crystal & space group & case & functional & remark & result & experiment \\
\hline
InGa2BAs4 & #6 & - & HSE & - & calculated smallest direct gap 0.397 eV; hole mass (harmonic mean over directions) 0.103 m_e & - \\
CrMn2Ni & #225 & (001) plane strained biaxially by +3.6%, remaining dimensions unchanged & PET-OMat-S (machine-learned potential) & - & lowest optical phonon at the zone centre (negative if imaginary) 166.7 cm⁻¹ & - \\
AgCu2VSe4 & #111 & - & TM & - & formation energy -0.4 eV per atom & - \\
Ru5Rh3 & #38 & - & HSE & - & density of states within about 0.2 eV of the Fermi level 0.753 states/eV per atom & - \\
Sc3Al & I4/mmm & - & DFT-LDA & - & volume 20 Å³ per atom & - \\
Bi2SbS & #166 & - & HSE & - & calculated band gap 0.0 eV & - \\
MgZn5O6 & #164 & uniaxially strained by +1% along [0001], zero transverse strain & HSE & - & calculated smallest direct gap 3.066 eV & - \\
Mg2LuAg & F-43m & - & optB86b-vdW & - & lowest optical phonon at the zone centre (negative if imaginary) 96.34 cm⁻¹ & - \\
MgGaTlSe2Te2 & #5 & - & HISS & - & calculated band gap 1.3 eV & - \\
ScAu5 & P4/mmm & - & PET-OMAD-S (machine-learned potential) & - & formation energy -0.4 eV per atom & - \\
Ba3Zr2SnO9 & #164 & - & r²SCAN & doubtful & hole mass (harmonic mean over directions) 1.228 m_e & - \\
Y2CoPdC & #123 & - & optB88-vdW & - & calculated band gap 0.0 eV & - \\
YRuRh2C & #123 & - & r²SCAN & - & volume 14 Å³ per atom & - \\
Cd6S3Se2Te & #156 & - & HSE & - & calculated smallest direct gap 0.765 eV; hole mass (harmonic mean over directions) 0.349 m_e & - \\
thallium monofluoride & #129 & - & DFT-LDA & - & volume 19 Å³ per atom & volume 21.91 Å³/atom (diffraction) \\
Mg3HgSe2Te2 & #156 & using the Cd3HgSe2Te2 cell parameters & HSE12 & - & calculated smallest direct gap 1.571 eV & - \\
MgI2 & R-3m & - & RPA@r²SCAN & - & formation energy -1.5 eV per atom & MgI2 (trigonal, P-3m1): formation enthalpy -364 kJ/mol \\
PtSiS & Pca21 & at 10 GPa & GGA-PBEsol & - & lowest optical phonon at the zone centre (negative if imaginary) 122.2 cm⁻¹; mean electronic relative permittivity 14.44; long-wavelength refractive index (mean over directions) 3.800 & - \\
Ni7Cu & #225 & using the Ni7Ag cell parameters & MACE-MPA-0 (machine-learned potential) & without LO-TO splitting & highest zone-center phonon 244 cm⁻¹ & - \\
MnPd2In & #225 & (001) in-plane biaxial strain of +1.5% & SOGGA & - & lowest optical phonon at the zone centre (negative if imaginary) 119.4 cm⁻¹ & - \\
Ti2AlC & #166 & - & DFT-LDA & - & formation energy -0.7 eV per atom & - \\
Mo2WRu3Ni6 & #12 & - & HISS & - & volume 12 Å³ per atom & - \\
LaAg & Pm-3m & on the lattice of LaIn & r²SCAN & - & density of states within about 0.2 eV of the Fermi level 0.858 states/eV per atom; mean Fermi velocity 5.101 10⁵ m/s; Drude plasma energy (mean over directions) 4.590 eV; resistivity times mean free path, ρλ (mean over directions) 13.74 10⁻¹⁶ Ω m² & - \\
Y2CrN & #166 & - & rSCAN & - & calculated band gap 0.0 eV & - \\
Ga6PAs5 & P-4m2 & on the lattice of Al6PAs5 & r²SCAN0 & - & calculated band gap 2.4 eV & - \\
Sc2PbTiO6 & #146 & (0001) in-plane biaxial strain of +3.6% & GGA-PBEsol & - & lowest optical phonon at the zone centre (negative if imaginary) 67.58 cm⁻¹; mean electronic relative permittivity 6.239; long-wavelength refractive index (mean over directions) 2.498; birefringence (extraordinary less ordinary index) -0.132 & - \\
Cd3Zn2Se4Te & #8 & at a pressure of 6 GPa & Stillinger-Weber (force field) & - & lowest optical phonon at the zone centre (negative if imaginary) 59.70 cm⁻¹ & - \\
Cd2PCl2 & C2/m & - & DD-RSH-CAM+SOC & - & calculated smallest direct gap 3.758 eV & - \\
MgCrH6 & #148 & - & DFT-LDA & - & magnetic moment 0.2 μB per atom & - \\
RuCuGa2 & #123 & - & PET-OMAD-S (machine-learned potential) & - & volume 13 Å³ per atom & - \\
InSc3Ag2 & #123 & - & GGA-PBEsol & - & density of states within about 0.4 eV of the Fermi level 0.933 states/eV per atom & - \\
TiGeO4 & I-4m2 & -1.2% biaxial strain in the (001) plane & rigid-ion Morse (force field) & - & energy relative to the unstrained cell 3.375 meV/atom; mean in-plane stress, positive in tension -4.190 GPa & - \\